- WMoSe4 (No. 51), ε_biax = +1% in the (001) plane, all other strains zero: PBE+D3(BJ) lowest optical phonon at the zone centre (negative if imaginary) 25.03 cm⁻¹
- TiSSe, 2D sheet: DFT (r2SCAN) mean distance to the nearest neighbour 2.479 Å, height between the outermost atoms 3.270 Å, lattice constant a 6.840 Å, lattice constant b 11.85 Å, mean distance from the Ti site to its 6 nearest neighbours 2.511 Å
- copper dibromide (CuBr2) (No. 14): DFT (PBE) volume 24.8 Å³ per atom [experiment: CuBr2 (C2/m): volume = 25.58 Å³/atom (293 K, diffraction)]
- WMoS4, 2D sheet: PW91 ionization potential 5.57 eV
- MnFeF4 (No. 115): PBE+U volume 12.1 Å³ per atom
- La3FeAl2O9 (No. 123), -1.2% (001) biaxial strain: DFT (PBEsol) net moment 0.16 μB per atom
- BaSr2Ge3O9 (No. 123): DFT (LDA) density of states within about 0.4 eV of the Fermi level 0.176 states/eV per atom
- titanium (Ti) (No. 229): EAM (force field) volume 17.8 Å³ per atom [experiment: volume = 17.68 Å³/atom (298 K, diffraction)]